Calculations on RuRhAl<sub>2</sub> [P4/mmm] with SevenNet-0 (machine-learned potential) (remark: without LO-TO splitting) yield a highest zone-center phonon frequency of 372 cm⁻¹.

With RPBE, we obtain for ScAlN<sub>2</sub>(1 0 1) surface [I4<sub>1</sub>/amd] (7.7-Å-thick slab) an electron affinity of 1.77 eV.

With DFT-PBEsol, we obtain for a neutral Al vacancy (6-fold site) in theta-Al2O3 [C2/m] (30-atom cell) a mean outward shift of the defect site's first shell of neighbours of 0.208 Å and a largest shift of a host atom of 0.373 Å.

Calculations on AuInSn [C2/m] with DFT (LDA) (remark: doubtful: it includes the strain energy of another functional's geometry) yield a formation energy of -0.11 eV per atom.

With DFT-r2SCAN, we obtain for β-tritin tetranitride(0001) surface (6.9-Å-thick slab) an ionization potential of 5.39 eV. Measurements on Sn3N4 (Fd-3m) find an ionisation energy of 5.9 eV (film).

With DFT (LDA), we obtain for a sheet of SnCuO2 [P4mm] (2 layers) (remark: doubtful) a work function of 5.01 eV.

Calculations on HfZrSi<sub>2</sub>O<sub>8</sub> [I-4] with MACE-MPA-0+D3(BJ) (machine-learned potential) yield a formation energy of -3.34 eV per atom.

With DFT-r2SCAN, we obtain for S substituting for P (site 3 of 6) in Nb4CP3 [P3m1] (16.7% S) a lattice constant a of 3.311 Å, a lattice constant c of 25.17 Å, a mean distance from the doped site to its 6 nearest neighbours of 2.617 Å and a change in volume per atom of 0.174 %.